delta-Cu7In3: calculated and measured properties

### Formation energy
| source | value | notes |
|---|---|---|
| DFT (r2SCAN) | -0.038 eV/atom | calculated |
| measured | -85 kJ/mol, or -0.0881 eV/atom | formation enthalpy, δ |

### Volume
| source | value | notes |
|---|---|---|
| DFT (r2SCAN) | 14.4 Å³/atom | calculated |
| measured | 14.67 Å³/atom | diffraction |